Simulation summary

Calculations on Zr₂TiHfN₄ (Pmm2) (1/1 superlattice) with optB88-vdW (remark: doubtful: it includes the strain energy of another functional's geometry) yield a formation energy per atom of -1.86 eV per atom.

Calculations on CaCl₂ (Fm3̄m) with SevenNet-l3i5 (machine-learned potential) yield a formation energy per atom of -2.39 eV per atom. When CaCl2 (Pnnm) is measured, the formation enthalpy is -2.748 eV/atom (quoted from a thermochemical compilation).

Calculations on YAgTe₂ (I4̄2d) with DFT-LDA yield a formation energy per atom of -0.66 eV per atom.

Calculations on InScB₂O₆ (R3̄) (1/1 superlattice) with DFT-LDA (remark: doubtful: it includes the strain energy of another functional's geometry) yield a formation energy per atom of -2.82 eV per atom.

Calculations on a sheet of TaSe2 with PBE+D3(BJ) yield a formation energy per atom of -0.68 eV per atom.

Calculations on Nb₆InMg (P4̄m2) (2/2 superlattice) with DFT (PBE) (remark: doubtful: it includes the strain energy of another functional's geometry) yield a formation energy per atom of 0.15 eV per atom.

Calculations on Ga₃P₂As (Cm) with PBEsol+D3 yield a formation energy per atom of -0.35 eV per atom.

With DFT (r2SCAN), we obtain for ZrHfSiGeO₈ (I4̄) (1/1 superlattice) (remark: doubtful: it includes the strain energy of another functional's geometry) a formation energy per atom of -3.15 eV per atom.

Calculations on Ba₂Sb (I4/mmm) with DFT (PBEsol) yield a formation energy per atom of -0.90 eV per atom.

Calculations on an isolated sheet of ordered AlTe₀.₅Se₀.₅ with r2SCAN+D3(BJ) (remark: doubtful: it includes the strain energy of another functional's geometry) yield a formation energy per atom of -0.54 eV per atom.

With PBE+D3(BJ), we obtain for SrGe2 (P6/mmm) (remark: doubtful: it includes the strain energy of another functional's geometry) a formation energy per atom of -0.48 eV per atom.

With DFT-LDA, we obtain for MoNbSSe₃ (Pmm2) (remark: doubtful: it includes the strain energy of another functional's geometry) a formation energy per atom of -0.89 eV per atom.

With DFT (r2SCAN), we obtain for AlIn₂Sb₃ (P3m1) (remark: doubtful: it includes the strain energy of another functional's geometry) a formation energy per atom of -0.23 eV per atom.

Calculations on Sn₄S₂SeTe (Pm) with PET-OMAD-S (machine-learned potential) yield a formation energy per atom of -0.40 eV per atom.

With DFT (PBE), we obtain for PtCo (P4/nmm) (4/4 superlattice) a formation energy per atom of 0.00 eV per atom. When PtCo (P4/mmm) is measured, the formation enthalpy is -25 kJ/mol, or -0.13 eV/atom (thermochemical compilation).

With DFT (r2SCAN), we obtain for RuFeBi₂O₆ (R3) (1/1 superlattice) (remark: doubtful: it includes the strain energy of another functional's geometry) a formation energy per atom of -1.27 eV per atom.